With r2SCAN+U, we obtain for tetragonal CeU2O6 (I4/mmm) a heat of formation of -3.73 eV atom⁻¹.
Calculations on rhombohedral TcN (R3m) with DFT (r2SCAN) yield a heat of formation of -0.09 eV atom⁻¹.
Calculations on monoclinic CsCrCl2F (Cc) with r2SCAN+U+rVV10 yield a heat of formation of -2.16 eV atom⁻¹.
With r2SCAN+rVV10, we obtain for orthorhombic KNiCl3 (Imma) a heat of formation of -1.58 eV atom⁻¹.
With r2SCAN+U, we obtain for tetragonal La2Ni2O5 (P4/mmm) a heat of formation of -2.51 eV atom⁻¹.
With hybrid DFT (HSE06), we obtain for rhombohedral NaRaSeF (R-3m) a heat of formation of -2.42 eV atom⁻¹.
With DFT (r2SCAN), we obtain for LiFe2TiO6 (P1) a heat of formation of -2.16 eV atom⁻¹.
With DFT (r2SCAN), we obtain for orthorhombic AgMnCl3 (Cmcm) a heat of formation of -1.20 eV atom⁻¹.
With r2SCAN+D4, we obtain for SBrCl3 (I-43m) a heat of formation of -0.22 eV atom⁻¹.
Calculations on rhombohedral CsCuF6 (R-3m) with hybrid DFT (HSE06) yield a heat of formation of -1.36 eV atom⁻¹.
With DFT-PBE, we obtain for CsScF4 (P4/mmm) a heat of formation of -3.61 eV atom⁻¹.
Calculations on tetragonal TiV2H6 (I4/mmm) with DFT (r2SCAN) yield a heat of formation of -0.35 eV atom⁻¹.
Calculations on monoclinic MgMn2N2 (C2/m) with r2SCAN+rVV10 yield a heat of formation of -0.68 eV atom⁻¹.
Calculations on NaAuGe (Pnma) with DFT (r2SCAN) yield a heat of formation of -0.29 eV atom⁻¹.
With DFT (r2SCAN), we obtain for orthorhombic NaCuMnS2 (Fdd2) a heat of formation of -0.91 eV atom⁻¹.
Calculations on cubic TiVZnGa (F-43m) with DFT (r2SCAN) yield a heat of formation of -0.20 eV atom⁻¹.
With DFT (r2SCAN), we obtain for hexagonal Y3Co2In4 (P-6) a heat of formation of -0.42 eV atom⁻¹.
With r2SCAN+U, we obtain for tetragonal CaMnO2 (I4_1/amd) a heat of formation of -2.61 eV atom⁻¹.
Calculations on cubic CaY3Se3 (Pm-3m) with DFT (r2SCAN) yield a heat of formation of -1.71 eV atom⁻¹.
Calculations on cubic TaFeCoGe (F-43m) with DFT (r2SCAN) yield a heat of formation of -0.18 eV atom⁻¹.
Calculations on monoclinic Cs3InH6 (C2/m) with DFT (r2SCAN) yield a heat of formation of -0.19 eV atom⁻¹.
With r2SCAN+rVV10, we obtain for 2H-SnS2 (P-3m1) a heat of formation of -0.52 eV atom⁻¹. Measurements on it find a formation enthalpy of -0.53 eV/atom (298 K, thermochemical tables).
Calculations on Li2MnBr4 (Cmmm) with r2SCAN+U+rVV10 yield a heat of formation of -1.53 eV atom⁻¹.
Calculations on PbHfO3 (Pna21) with DFT-PBE yield a heat of formation of -2.50 eV atom⁻¹.